Compound; Symmetry; Case; Theory; Remark; Result; experimental value
rhombohedral Hf₃S₅Se; R3; -; DFT (LDA); -; computed energy gap 0.76 eV; Hf3S5Se (alloy, P-3m1): band gap = 1.73 eV (300 K, optical absorption edge)
tetragonal NbVO₄; I-4m2; -; DFT-PBE; -; "density of states within about 0.2 eV of the Fermi energy 0.560 states/eV per atom; near-EF spin polarization 89.70 %; largest local magnetic moment (spin contribution) 1.357 μB"; -
half-Heusler NiScSb; -; neutral Ni vacancy, 24-atom cell; DFT (r2SCAN); -; "mean radial displacement of the defect's first coordination shell (positive outward) -0.036 Å; maximum atomic displacement in the host lattice 0.105 Å"; -
hafnium disulfide (HfS₂); -; freestanding sheet; DFT-PBEsol; -; "computed max. energy gap near EF 1.096 eV; computed HOMO-LUMO energy gap ΔEHL 1.096 eV"; -
TaMoS2Te2; P-6m2; neutral O interstitial, 24-atom cell; r2SCAN+rVV10; doubtful; density of states within about 0.4 eV of the Fermi energy 0.293 states/eV per atom; -
rhombohedral Sn₂SSe (11-20) surface; R-3m; 6.3 Å film; DFT (r2SCAN); -; computed energy gap 0.00 eV; -
trigonal Bi₂Sb₄Te₉; P-3m1; As at the Te position (site 5 of 5), 3.7% As; r2SCAN+D3(BJ); -; "a-axis lattice constant 4.298 Å; c lattice constant 30.97 Å; ⟨d⟩ from the doped site to its 6 NNs 2.981 Å; lattice volume change on a per-atom basis -1.238 %"; -
CdZnGe2O6; R3; neutral Zn vacancy, 40-atom cell, from the pure elements; WC; doubtful: it includes the strain energy of another functional's geometry; formation enthalpy 6.09 eV; -